Q: What does PBE+D3(BJ) give for NbWS3Se in #156?
A: The volume is 19 Å³ per atom.

Task: estimate the DFT (PBEsol) result for stannite-type Cu2HgSnSe4 (under uniaxial strain of +1.5% in the [001] direction).
Answer: energy relative to the unstrained cell 0.518 meV/atom

Task: estimate the DFT (r2SCAN) result for TiMoSi4 in #11.
Answer: volume 14 Å³ per atom

Task: estimate the DFT (r2SCAN) result for Ag12Sn3Sb in #25 (under uniaxial strain of +0.8% in the [001] direction).
Answer: density of states within about 0.4 eV of the Fermi level 0.252 states/eV per atom, energy relative to the unstrained cell 0.224 meV/atom and uniaxial stress, positive in tension 0.485 GPa

Q: What does DFT (LDA) give for TaVS5 in #25?
A: The energy of formation is -0.7 eV per atom.

Q: What does DFT (PBE) give for WMo in #65 (under uniaxial strain of +0.5% in the [001] direction)?
A: The lowest optical phonon at the zone centre (negative if imaginary) is 135.4 cm⁻¹.

Q: What does optB86b-vdW give for PdPb2 in #140?
A: The volume is 23 Å³ per atom.
As measured, it has a volume of 22.95 Å³/atom (diffraction).

Q: What does DFT (PBE) give for TlGaSeTe in #69 (under uniaxial strain of -2% in the [100] direction)?
A: The longest distance from Tl to its first shell of neighbours is 3.583 Å and the mean transverse strain is 0.504 %.

Task: estimate the DFT (PBE) result for M'-YTaO4 in P2/c (+1% biaxial strain in the (010) plane) (remark: doubtful: the result may have an error that comes from the set-up or the analysis).
Answer: mean electron mass 1.83 electron masses

Task: estimate the LAK result for Pb2ZrTiO6 in P4/mmm (started as P4/mmm).
Answer: volume 14 Å³ per atom

Q: What does DFT (r2SCAN) give for a nanosheet of HfSnSe2Te2 (remark: doubtful)?
A: The work function is 5.6 eV.

Q: What does MACE-MPA-0 (machine-learned potential) give for MnGe in P213 (-0.75% biaxial strain in the (001) plane)?
A: The volume is 13 Å³ per atom.